First-principles data

BaZn₂Bi₂ (P-3m1, no. 164), (10-11) face, 7.2 Å thick / r²SCAN / surface energy: 0.25 J/m2
B₂NAs (C2, no. 5) / r2SCAN+D3(BJ) / volume: 14.4 Å³/atom
InGa₂Sb₃ (P3m1, no. 156), Si-for-Sb substitution (SiSb) (site 3 of 6), 1 out of 18 / r²SCAN / substitution energy: 0.94 eV
Ta₂Mo₃S₁₀, neutral Mo-on-Ta antisite defect (MoTa) (site 2 of 2) in a sheet, cell size N_atoms = 30 / TASK / work function: 5.95 eV
Mn4Ir7Ge6 (Im-3m) / HSE (remark: not the ground state) / density of states within about 0.4 eV of the Fermi level: 0.257 states/eV per atom / spin polarisation near the Fermi level: 53.68 % / largest spin moment on one atom: 4.439 μB [observed: ordered moment 4.11 μB (for Mn, 10 K, neutron powder diffraction)]
HgSbP (P3m1, no. 156), (11-20) face, 7.7 Å thick / HSE / computed smallest direct gap: 0.676 eV
Ti₄GeN₂ (Cmcm, no. 63), Zr-for-Ti substitution (ZrTi) (14-fold site), 1 out of 24 / PET-OMat-S (machine-learned potential) / substitution energy: 0.36 eV
Co₂PdNi₆ (C2/m, no. 12), (001) face, 14.2 Å thick / GGA-PBEsol / mean distance to the nearest neighbour: 2.406 Å / distance between the film's outermost nuclei: 13.22 Å / shortest distance between two atoms: 2.322 Å
CaCu₄In₈ (C2/m, no. 12), neutral Cu-site vacancy (VCu), cell size N_atoms = 26 / GGA-PBEsol / density of states within about 0.4 eV of the Fermi level: 0.344 states/eV per atom
2H-SiC / GGA-PBEsol / elastic constant C44: 148.7 GPa / Poisson's ratio (Hill average): 0.178 / longitudinal speed of sound in a polycrystal: 12.08 km/s / transverse speed of sound in a polycrystal: 7.560 km/s / elastic Debye temperature: 1136 K [observed: SiC (phase not stated): transverse speed of sound 7485 m/s (ceramic), Debye temperature 1200 K (298 K); SiC (α, P63mc): Poisson's ratio 0.19 (ceramic), longitudinal speed of sound 12.06 km/s (ceramic, 1% voids, 3.177 g/cm3)]
M'-type LuTaO₄, Sr-for-Lu substitution (SrLu), 1 out of 4 / GAM / net spin moment of the cell: 0.998 μB / largest spin moment on one atom: 0.088 μB
Na₄CoO₄ (P-1, no. 2), neutral O-site vacancy (VO) (site 3 of 4), 36-site supercell, all Δμ = 0 relative to the elemental phases / HSE (remark: not the ground state; doubtful: it includes the strain energy of another functional's geometry) / formation energy: 2.62 eV
ordered Hf₀.₅Zr₀.₅Zn₂ (F-43m, no. 216), neutral Zr-site vacancy (VZr), cell size N_atoms = 24 / mBEEF / density of states within about 0.4 eV of the Fermi level: 0.745 states/eV per atom
TaNbSn (I4mm, no. 107) / PBEsol+DMFT / computed band gap: 0.00 eV
MnNiSe₃S (Cm, no. 8) / rev-vdW-DF2 / mean distance from S to its 3 nearest neighbours: 2.301 Å / mean distance from Se to its 3 nearest neighbours: 2.429 Å
BiInSb6Te12 (P1) / r2SCANh (remark: doubtful) / computed widest gap near the Fermi level: 0.528 eV / computed gap between filled and empty levels: 0.528 eV